Simulation summary

Crystal & Symmetry & Case & Functional & Remark & Calculated bandgap energy [eV] & experiment \\
\hline
α-PbO & P4/nmm & +2% uniaxial strain along [110] & HSE06 & - & 1.99 & unstrained PbO (litharge (α, tetragonal), P4/nmm): band gap = 1.9 eV \\
NiFe & R-3m & - & HSE06 & - & 0.00 & - \\
C26H18N4Ni & Cmc21 & - & rVV10 & - & 1.30 & - \\
Sr$_3$Mg$_2$Cu$_2$As$_4$ & P-3m1, No. 164 & - & PBEsol & - & 0.30 & - \\
V$_4$AgAuS$_8$ & Cm, No. 8 & - & rev-vdW-DF2 & - & 0.00 & - \\
AgGa2S3Br & Cm & on the lattice of AgGa2S3I & HSE06 & - & 2.44 & - \\
Fe$_{14}$AlSn & Cmmm, No. 65 & - & HSE12 & - & 0.00 & - \\
RuPtPdNi$_5$ & P4/mmm, No. 123 & - & PBEsol & - & 0.00 & - \\
MnAl & Imma, No. 74 & spins ferromagnetic & HSE06 & - & 0.00 & - \\
B$_3$Sb$_2$As & P3m1, No. 156 & - & GW (G₀W₀@r²SCAN) & - & 1.29 & - \\
Mg$_4$ZnSe$_5$ & R-3m, No. 166 & - & HSE06 & - & 1.83 & - \\
Hf$_5$Al$_2$N$_3$ & R-3m, No. 166 & - & SOGGA & - & 0.00 & - \\
HfSSe & P6$_3$mc, No. 186 & - & revPBE0 & - & 2.21 & - \\
Cu$_3$Sn & P6$_3$/mmc, No. 194 & +2.4% biaxial strain in the (11-20) plane & LDA & - & 0.00 & unstrained Cu3Sn (Cmcm): band gap = 0 eV (metallic, no gap) \\
MgY$_3$Sn$_2$ & P4/mmm, No. 123 & on the lattice of MgY3Ga2 & HSE06 & - & 0.00 & - \\
wurtzite ZnO & P63mc & +1.2% biaxial strain in the (10-10) plane & r²SCAN & - & 1.16 & unstrained ZnO (P63mc): band gap = 3.4 eV (298 K) \\
Nb$_5$VRhNi & Pmm2, No. 25 & - & HISS & - & 0.00 & - \\
NbWCoCu & Pmm2 & on the lattice of NbWIrCu & HSEsol & - & 0.00 & - \\
Sr2ScAuO6 & Fm-3m & at 3 GPa & HSE06 & - & 3.39 & - \\
ZrVPt$_2$Se$_8$ & P2/m, No. 10 & - & HSE06 & - & 0.00 & - \\
IrPtAg$_2$Al$_4$ & P4mm, No. 99 & - & HSE06 & - & 0.00 & - \\
AgTeS$_2$ & Pmn2$_1$, No. 31 & +2% biaxial strain in the (010) plane & HSE06 & - & 0.00 & - \\
TiNb6 & I4/mmm & - & r²SCAN & - & 0.00 & - \\
Bi$_2$S$_3$ & P2$_1$/c, No. 14 & - & PBE0 & - & 1.82 & Bi2S3 (orthorhombic, Pnma): band gap = 1.3 eV \\
Y3CuSnSe7 & P63 & - & CAM-B3LYP & - & 4.78 & - \\
Ir$_3$AgCu$_2$Al$_2$ & Pmmm, No. 47 & - & r²SCAN & - & 0.00 & - \\
CsRbRhCl$_4$Br$_2$ & I-4m2, No. 119 & - & HSEsol & doubtful: the run may have ended in a false, metastable or unconverged electronic or spin state & 0.00 & - \\
Fe6InSi & R-3m & no spin & PBEsol+SOC & - & 0.00 & - \\
W$_3$MoO$_{12}$ & Pmmm, No. 47 & -0.8% biaxial strain in the (010) plane & r²SCAN & - & 0.67 & - \\
Li$_5$MnPt$_6$ & Immm, No. 71 & - & HSE06 & not the ground state & 0.00 & - \\
tetragonal CsPbBr$_3$ & - & -2% uniaxial strain along [001] & B3LYP & - & 3.18 & - \\
RbTaP2O8 & C2/m & +1.5% uniaxial strain along [001], other dimensions held & HSE06 & - & 5.04 & - \\